DFT results

Compound; Symmetry; Method; Theoretical band gap [eV]; expt.
LaOBr; I4/mmm; r2SCAN; 4.60; LaOBr (P4/nmm): band gap = 5.35 eV (powder, diffuse reflectance)
Ca4SiTe2; Pnma, #62; HSE06; 0.71; -
Au17GaAl18S36; Amm2, #38; HSE06; 1.41; -
ZnSiAs2; P-42c; G0W0 with spin-orbit coupling; 1.01; ZnSiAs2 (I-42d): band gap = 1.74 eV (experimental pseudodirect gap quoted from Landolt-Börnstein)